Compound, Space group, System, measured, Method, Remark, Result
K2BaSnI6, R3, -, -, HSE06, -, calculated band gap 3.63 eV
Sr6CSeCl6, P4/mmm, -, -, GGA-PBEsol, -, cell volume per atom 28.9 Å³ per atom
titanium indium telluride (Ti2InTe4), P2/m, -, -, MACE-MPA-0 (machine-learned potential), -, modulus of rigidity (Hill average) 14.09 GPa; aggregate Young's modulus Y (VRH) 35.12 GPa; Poisson's ratio from the Hill-averaged bulk and shear moduli 0.246; longitudinal sound velocity vl (polycrystalline) 2.760 km/s; polycrystalline transverse sound velocity 1.601 km/s; elastic-constant Debye temperature TD 168.2 K
lanthanum cobalt germanide (La2Co2Ge), R-3m, -, -, MACE-MPA-0 (machine-learned potential), doubtful: the cell is unstable against strain in DFT, modulus of rigidity (Hill average) 22.38 GPa; aggregate Young's modulus Y (VRH) 59.05 GPa; second-order elastic constant C11 113.2 GPa; second-order elastic constant C12 38.53 GPa; second-order elastic constant C13 31.31 GPa; second-order elastic constant C33 74.16 GPa
intermetallic Fe3PdNi12, P4/mmm, -, -, GGA-PBEsol, -, E_f -0.05 eV atom⁻¹
Ge2PbS3, P-3m1, -, -, TASK, -, electron effective mass m* 0.15 m_0
intermetallic Ti8Ru3Pd, P4/mmm, -, -, GGA-PBEsol, -, second-order elastic constant C33 244.8 GPa; second-order elastic constant C44 86.96 GPa; Poisson's ratio from the Hill-averaged bulk and shear moduli 0.290; longitudinal sound velocity vl (polycrystalline) 6.221 km/s; polycrystalline transverse sound velocity 3.385 km/s; elastic-constant Debye temperature TD 456.4 K
Sb2Te3, R-3c, "+2% uniaxial strain along [1-100], other dimensions held", -, SevenNet-l3i5 (machine-learned potential), -, E(ε) − E(0) 0.861 meV atom⁻¹; longitudinal stress in uniaxial tension (+) or compression (−) 0.335 GPa
strontium lead telluride (Sr5PbTe6), P-31m, -, -, GGA-PBEsol, -, second-order elastic constant C33 71.22 GPa; second-order elastic constant C44 27.41 GPa; Poisson's ratio from the Hill-averaged bulk and shear moduli 0.269; longitudinal sound velocity vl (polycrystalline) 3.420 km/s; polycrystalline transverse sound velocity 1.922 km/s; elastic-constant Debye temperature TD 192.3 K
Pb4SnS2Se3, R3m, -, -, r²SCAN, -, E_f -0.62 eV atom⁻¹
C8H8Br4, P2_1/c, -, "volume 13.40 Å³/atom (173 K, diffraction)", r2SCAN+D3(BJ), -, cell volume per atom 13.1 Å³ per atom
intermetallic Ru2CoPt4Cu, P4/mmm, "-1.5% biaxial strain in the (001) plane, other dimensions held", -, rVV10, -, E(ε) − E(0) 10.49 meV atom⁻¹; mean in-plane stress (negative in compression) -8.060 GPa
Sc3HfCo4, Pmmm, spins alternating (010) planes, -, r²SCAN, -, net magnetization 0.01 Bohr magnetons per atom
MgCdHg2Se4, R3m, R3m order with 30% unlike pairs, -, HSE06, -, cell volume per atom 28.6 Å³ per atom
intermetallic ZrTlAl2, P4/mmm, -, -, GGA-PBEsol, -, second-order elastic constant C33 139.8 GPa; second-order elastic constant C44 41.52 GPa; Poisson's ratio from the Hill-averaged bulk and shear moduli 0.351
Pb4Mg2Se5Te, P-3m1, +2.4% biaxial strain in the (11-20) plane, -, DD-RSH-CAM, -, "calculated direct gap Eg,dir 0.972 eV"